PET-OMat-S (machine-learned potential) run on hexagonal HfCu2 (space group P6/mmm), +2.25% equibiaxial strain in (0001), other strain components zero (remark: without LO-TO splitting) finished: top zone-centre optical mode = 204 cm-1
PBEsol run on rhombohedral Y3ScO6 (space group R-3), uniaxially strained by -2% along [11-20] finished: static dielectric constant ε0 = 13.5
r2SCAN run on Ti3S2Te4 (space group P3m1), at 4 GPa finished: computed band gap = 0.00 eV
PBEsol run on orthorhombic Pd2B (space group Pnnm) finished: V/N = 12.4 Å³/atom; vs measured: volume 12.47 Å³/atom (diffraction)
r2SCAN run on orthorhombic CrAl2Ga2 (space group Fmmm) finished: mass density = 4.580 g/cm³, mean NN distance = 2.434 Å, lattice parameter a = 5.650 Å, unit cell dimension b = 7.885 Å, cell length c = 7.989 Å, average distance d_avg from Ga to the 2 nearest atoms = 2.425 Å
HSE06 run on tetragonal YHf2N3 (space group I4/mmm) finished: V/N = 12.4 Å³/atom
r2SCAN run on orthorhombic TaAu5 (space group Cmmm) finished: computed band gap = 0.00 eV
WC run on hexagonal CsNaSe (space group P-6m2) finished: directionally averaged hole effective mass (harmonic mean) = 0.689 m_0
BEEF-vdW run on CaGe3S4 (space group Pm) finished: V/N = 22.9 Å³/atom
PBEsol run on trigonal V2CN (space group P3m1), constrained to the Ta2CN lattice finished: density of states N(E) averaged over approximately EF ± 0.2 eV = 1.034 states/eV per atom, average Fermi velocity = 1.863 10⁵ m/s, DOS spin polarization near EF = 3.33 %, maximum local spin moment = 1.040 Bohr magnetons
AM05 run on orthorhombic Nb2Ir3Pt3 (space group Fmmm) finished: density of states N(E) averaged over approximately EF ± 0.4 eV = 0.599 states/eV per atom, energy of mixing ΔE_mix (reference states: NbIr3 and NbPt3, both in space group Pm-3m) = -6.192 meV/atom
MACE-MPA-0 (machine-learned potential) run on KMgRhH6 (space group F-43m) finished: min. optical phonon freq. at Γ (imag. as negative) = -309.1 cm-1
mBEEF run on alpha-GeTe (space group R3m), at 2 GPa finished: computed Eg^dir = 0.331 eV
r2SCAN50 run on Rb4AlGa3Si2Ge2 (space group Imm2), +2.4% uniaxial strain along [001] (remark: doubtful: the k-mesh, or the interpolation on it, may be too coarse) finished: computed band gap = 2.34 eV
PBEsol run on Mg4S2SeTe (space group Amm2) finished: min. optical phonon freq. at Γ (imag. as negative) = 45.90 cm-1
HSE06 run on orthorhombic BaSr2S3 (space group Immm) (remark: doubtful) finished: average electron effective mass = 0.42 m_0
optB86b-vdW run on orthorhombic ZrSn2 (space group Fddd) finished: density of states N(E) averaged over approximately EF ± 0.2 eV = 0.365 states/eV per atom
PBEsol run on Be2SrAs2 (space group P-3m1) finished: V/N = 18.6 Å³/atom
r2SCAN run on orthorhombic Rb3CuI2 (space group Immm), (001) biaxial strain, ε = +0.5% finished: elastic strain energy = 0.138 meV/atom, mean in-plane stress σ∥ (positive = tensile) = 0.088 GPa
v2-sregTM run on Mo2Rh (space group Fd-3m) finished: computed band gap = 0.00 eV
HSE06 run on LaScS2 (space group P4/mmm) (remark: without LO-TO splitting) finished: top zone-centre optical mode = 332 cm-1
PBEsol run on YIr2Zn (space group R3m), on the lattice of YCo2Zn finished: mean NN distance = 2.502 Å, average distance from the Ir site to its 6 nearest neighbors = 2.476 Å
SCAN run on trigonal TiZrTaSe6 (space group P3m1) finished: density of states N(E) averaged over approximately EF ± 0.2 eV = 0.363 states/eV per atom
PBEsol run on monoclinic Ag2Pb2S3 (space group C2/m) (remark: without LO-TO splitting) finished: top zone-centre optical mode = 276 cm-1